{"formula": "AlSb3S2Se4", "sg": "Cm", "xc": "DFT-PBEsol", "remark": "without LO-TO splitting", "highest phonon wavenumber at q = 0 (without LO–TO splitting) [cm^-1]": 451}
{"formula": "zinc-blende magnesium telluride", "case": "uniaxially strained by +2.4% along [001]", "experimental value": "unstrained MgTe (F-43m): band gap 3.6 eV", "xc": "DFT-HSE06", "theoretical minimum direct band gap [eV]": 3.190}
{"formula": "Ba3Al2WO9", "sg": "P-3m1", "xc": "PET-OMat-S+D3(BJ) (machine-learned potential)", "compression modulus [GPa]": 141}
{"formula": "MgAuZn", "sg": "Pm", "case": "fixed MgRhZn cell", "xc": "DFT-r2SCAN", "DOS within ~0.2 eV of E_F [states/eV per atom]": 0.208}
{"formula": "MgNi2Ga", "sg": "P4/mmm", "xc": "DFT-HSE06", "c13 [GPa]": 111.0, "c33 [GPa]": 123.7, "c44 [GPa]": 87.03, "Hill-averaged Poisson ratio": 0.351}
{"formula": "LiLa2AuO2Te2", "sg": "P-4m2", "case": "-0.75% biaxial strain in the (001) plane", "xc": "DFT-HSE06", "theoretical VBM–CBM gap [eV]": 1.95}
{"formula": "half-Heusler LiAlGe", "case": "fixed LiAlSi cell", "xc": "revTPSS", "DOS within ~0.2 eV of E_F [states/eV per atom]": 0.037}
{"formula": "ReMoS3Te", "sg": "P3m1", "xc": "optPBE-vdW", "lowest Γ-point phonon frequency excluding acoustic modes (imaginary reported as negative) [cm^-1]": 18.81}
{"formula": "Cd2HgS2Te", "sg": "I-4m2", "xc": "Stillinger-Weber (force field)", "V/N [Å^3/atom]": 27.7}
{"formula": "Mg2NH", "sg": "R-3m", "xc": "DFT (LDA)", "lowest Γ-point phonon frequency excluding acoustic modes (imaginary reported as negative) [cm^-1]": 300.6}
{"formula": "NbPdGe", "sg": "P-62m", "xc": "DFT-HSE06", "theoretical VBM–CBM gap [eV]": 0.00}
{"formula": "Zr2VZn", "sg": "P4/mmm", "xc": "rVV10", "DOS within ~0.2 eV of E_F [states/eV per atom]": 1.446, "mean carrier speed at the Fermi energy [10⁵ m/s]": 2.561}
{"formula": "CsScMnCl6", "sg": "P312", "xc": "DFT-PBEsol", "remark": "without LO-TO splitting", "highest phonon wavenumber at q = 0 (without LO–TO splitting) [cm^-1]": 315}
{"formula": "ordered Cd0.75Zn0.25S0.125Se0.875", "sg": "P3m1", "case": "ε_biax = +4.5% in the (0001) plane", "xc": "MACE-MPA-0 (machine-learned potential)", "V/N [Å^3/atom]": 29.7}
{"formula": "hafnium germanate", "sg": "I41/amd", "experimental value": "HfGeO4 (I41/a): volume 10.34 Å³/atom (diffraction)", "xc": "DFT-PBEsol", "V/N [Å^3/atom]": 11.6}
{"formula": "Y2GaSi2", "sg": "P4/mbm", "xc": "optPBE-vdW", "V/N [Å^3/atom]": 21.0}
{"formula": "RbMgAuSe2", "sg": "Cmme", "xc": "evGW0@r2SCAN", "theoretical VBM–CBM gap [eV]": 3.43}
{"formula": "ordered W0.5Mo0.5C", "sg": "Amm2", "xc": "DFT-r2SCAN", "a [Å]": 2.913, "lattice parameter b [Å]": 5.655, "cell parameter along the c axis [Å]": 10.08, "crystallographic density D_x [g cm⁻³]": 12.15, "nearest-neighbor distance averaged over all atoms [Å]": 2.194}
{"formula": "LaScNi2Sn2", "sg": "P-3m1", "case": "+1.5% shear strain between [11-20] and [0001]", "xc": "DFT-r2SCAN", "lowest Γ-point phonon frequency excluding acoustic modes (imaginary reported as negative) [cm^-1]": 89.14}
{"formula": "TaMoVCrC2", "sg": "P4mm", "xc": "MACE-MPA-0 (machine-learned potential)", "G_Hill [GPa]": 147.3, "Young's modulus (Voigt–Reuss–Hill average) [GPa]": 379.3, "c11 [GPa]": 512.0, "c12 [GPa]": 272.3, "c13 [GPa]": 139.7, "c33 [GPa]": 556.5}
{"formula": "MgPt5", "sg": "Cmmm", "case": "-0.75% uniaxial strain along [100]", "xc": "HISS", "DOS within ~0.2 eV of E_F [states/eV per atom]": 0.465}
{"formula": "Pd2CuZn", "sg": "Cmmm", "xc": "DFT-PBEsol", "DOS within ~0.4 eV of E_F [states/eV per atom]": 0.233, "highest Γ-point phonon frequency of the simulation cell [cm^-1]": 234.3}
{"formula": "wurtzite zinc telluride", "experimental value": "volume 27.59 Å³/atom (diffraction)", "xc": "SOGGA", "V/N [Å^3/atom]": 27.6}
{"formula": "Si7C", "sg": "Pmm2", "xc": "DFT-r2SCAN", "lowest Γ-point phonon frequency excluding acoustic modes (imaginary reported as negative) [cm^-1]": 139.4}